Computed values

When AlCTa₃ in No. 63 is calculated with revTPSS, the volume is 14.6 Å³ per atom.

We ran r²SCAN on Ni₅Pt₆ in No. 1 and found that its volume is 13.5 Å³ per atom.

When Ag₃BiTe₄ in No. 160 is calculated with r2SCAN+rVV10, the volume is 31.0 Å³ per atom.

When AgPt₈ in No. 162 is calculated with r²SCAN, the volume is 15.4 Å³ per atom.

When Ca₁₆O₃₂PdSi₇ in No. 8 is calculated with r²SCAN, the volume is 13.9 Å³ per atom.

We ran r2SCAN+U on NiCoV4O12 in C2 and found that its volume is 13.2 Å³ per atom.

We ran r²SCAN on N₅Sc₄Ta in No. 87 and found that its volume is 11.0 Å³ per atom.

When GeSbTe₃ in No. 160 is calculated with r2SCAN+rVV10, the volume is 30.1 Å³ per atom.

We ran PBE0 on Al₁₅CuMg₈O₃₂ in No. 166 and found that its volume is 9.4 Å³ per atom.

When rocksalt SeSn in No. 225 is calculated with r²SCAN, the volume is 27.2 Å³ per atom. Measurements on it find a volume of 27.27 Å³/atom (diffraction).

We ran r2SCAN+rVV10 on orthorhombic RuTe₂ (non-spin-polarized) and found that its volume is 22.9 Å³ per atom. In the lab, RuTe2 (Pnnm) shows a volume of 22.66 Å³/atom (diffraction).

We ran r2SCAN+rVV10 on KHf4S8 in R-3m and found that its volume is 26.5 Å³ per atom.

We ran r²SCAN on As₄Ta₅ in No. 87 and found that its volume is 18.5 Å³ per atom. In experiments on As4Ta5 (I4/m), the volume is 18.29 Å³/atom (diffraction).

We ran HSE on PtSSn in No. 198 and found that its volume is 19.2 Å³ per atom.

We ran DFT-LDA on C₆Nb₅Zr in No. 12 and found that its volume is 11.1 Å³ per atom.

When DyPtAl in Pnma is calculated with r²SCAN, the volume is 19.5 Å³ per atom.

When Zr26IrP27 in Fm-3m is calculated with r²SCAN, the volume is 18.4 Å³ per atom.

We ran r²SCAN on N₂TcTi in No. 59 and found that its volume is 9.5 Å³ per atom.

We ran r²SCAN on LiPdSb in No. 194 and found that its volume is 17.8 Å³ per atom.

When CHfNb in No. 31 is calculated with GGA-PBEsol, the volume is 14.9 Å³ per atom.

When La₃OZr in No. 221 is calculated with r2SCAN+rVV10, the volume is 26.0 Å³ per atom.

When BiCu₃Se₄ in No. 121 is calculated with r²SCAN, the volume is 23.3 Å³ per atom.

We ran r²SCAN on Cu₂Ge₂Li₅ in No. 164 and found that its volume is 13.8 Å³ per atom.

When Si₃Tb₄Zn in No. 44 (non-spin-polarized) is calculated with r²SCAN, the volume is 22.4 Å³ per atom.

When HfZr2Fe9 in P3m1 is calculated with r²SCAN, the volume is 14.2 Å³ per atom.

We ran r²SCAN on Ba₆Pt in No. 62 and found that its volume is 58.8 Å³ per atom.

When melilite-type Ba₂CdGe₂O₇ is calculated with r2SCAN+rVV10, the volume is 17.1 Å³ per atom.

When Co₃Fe₁₃ in No. 123 is calculated with r²SCAN, the volume is 11.5 Å³ per atom.

When O₃₃Pb₂₇RuTi₂ in No. 1 is calculated with r2SCAN+rVV10, the volume is 18.2 Å³ per atom.

We ran r²SCAN on B₆Cr₂Nd in No. 71 and found that its volume is 9.5 Å³ per atom.

When As₂STe₂ in No. 14 is calculated with r2SCAN+rVV10, the volume is 28.3 Å³ per atom.

When Ag₂GeHgS₄ in No. 7 is calculated with r2SCAN+rVV10, the volume is 22.8 Å³ per atom.